DFT results

[r2SCAN] Cd5ZnS4Te2 [Pmm2]: V/N = 27.4 A^3/atom
[PET-OMat-S (machine-learned potential)] Fe9WVTi [R3m, rhombohedral]: V/N = 11.5 A^3/atom
[SevenNet-l3i5 (machine-learned potential)] Sn2MoReW2 [Cmcm, orthorhombic]: V/N = 19.4 A^3/atom
[PBEsol] ScRbGeCl6 [P312, trigonal]: V/N = 30.3 A^3/atom
[PBEsol] RuCr3 [P4/mmm, tetragonal]: V/N = 11.8 A^3/atom
[optPBE-vdW] PbTe3 [P4/nmm, tetragonal]: V/N = 34.7 A^3/atom
[MEAM (force field)] L12 MnNi3 [Pm-3m]: V/N = 11.3 A^3/atom; vs observed: volume 11.60 Å³/atom (diffraction)
[r2SCAN] BiInSb [P63/mmc, hexagonal]: V/N = 29.6 A^3/atom